DFT results

DFT-PBEsol run on tetragonal Sn₄GeTe₅ (I4/mmm, no. 139) finished: bulk modulus B = 48 GPa; vs experimental value: Sn0.8Ge0.2Te (alloy, Fm-3m): bulk modulus 36.89 GPa (diamond-anvil synchrotron X-ray diffraction at room temperature)